Calculated properties

We ran DFT (LDA) on LaNi2Ge2 (I4/mmm) and found that its density of states within about 0.2 eV of the Fermi level is 0.794 states/eV per atom.
When InAl2N3 (P3m1) is calculated with mBJ, the calculated band gap is 2.02 eV.
When InAl3P2As2 (Pmm2) ((010) in-plane biaxial strain of +1.5%) is calculated with DFT (PBEsol), the lattice constant a is 4.066 Å, the lattice constant b is 3.981 Å, the lattice constant c is 11.51 Å, the density is 3.633 g/cm³, the mean distance to the nearest neighbour is 2.441 Å and the shortest distance from Al to its first shell of neighbours is 2.409 Å.
When cuprite (cuprous oxide) ((110) in-plane biaxial strain of +2.4%) is calculated with PET-MAD-S 1.6 (machine-learned potential), the volume is 12.8 Å³/atom. In experiments on unstrained Cu2O (Pn-3m), the volume is 12.96 Å³/atom (diffraction).
We ran DFT (PBEsol) on Li8SiGeO8 (Amm2) (-0.8% uniaxial strain along [010]) and found that its volume is 9.2 Å³/atom.
When Ge3SiO8 (P2) is calculated with rigid-ion Morse (force field), the volume is 9.1 Å³/atom.
We ran HSE06@PBE on InNbC2 (P63mc) ((11-20) in-plane biaxial strain of +1.2%) and found that its calculated band gap is 1.20 eV.
When a sheet of SnO (-0.8% biaxial strain in its plane) is calculated with DFT (PBEsol), the mean distance to the nearest neighbour is 2.133 Å, the height between the outermost atoms is 2.691 Å and the shortest distance from Sn to its first shell of neighbours is 2.133 Å.
When boron antimonide (P63/mmc) is calculated with DFT (LDA), the volume is 22.2 Å³/atom.
We ran DFT (PBEsol) on Li2SrNb2O7 (I4/mmm) and found that its lattice constant a is 3.947 Å, its lattice constant c is 17.99 Å, its density is 4.731 g/cm³ and its mean distance to the nearest neighbour is 2.026 Å. Measurements on it find a = 3.958, c = 18.011 Å (diffraction).
We ran DFT (LDA) on NbTiO4 (P4/mmm) (remark: doubtful: it includes the strain energy of another functional's geometry) and found that its formation energy is -3.07 eV/atom.
We ran DFT (LDA) on Cs2NaYCl6 (Fm-3m) (at 0.5 GPa) and found that its calculated band gap is 4.87 eV.